When ordered TiS1.5Se0.5 (P3m1, No. 156) ((0001) in-plane biaxial strain of -0.8%) is calculated with LDA, the average DOS within approximately ±0.2 eV of the Fermi level is 0.276 states/eV per atom.

Experiment gives LuSe (Fm-3m) a volume of 21.67 Å³/atom (diffraction). We ran LDA on rock-salt LuSe (Fm-3m) and found that its mean atomic volume is 20.8 Å³ per atom.